First-principles data

orthorhombic lanthanum diselenide [Immm] was studied in DFT (PBEsol), where its mean atomic volume equals 28.3 Å3/atom. Within EAM (force field), tetragonal Mo₆W [I4/mmm] is found to have a mean atomic volume of 15.7 Å3/atom. MgYPd5P2 [P4/mmm] was studied in MACE-MPA-0 (machine-learned potential), where its mean atomic volume equals 16.1 Å3/atom. Np2Se5 [P42/nmc] was studied in MACE-MPA-0 (machine-learned potential), where its mean atomic volume equals 23.2 Å3/atom. In experiments on it, the volume is 22.57 Å³/atom (100 K, diffraction).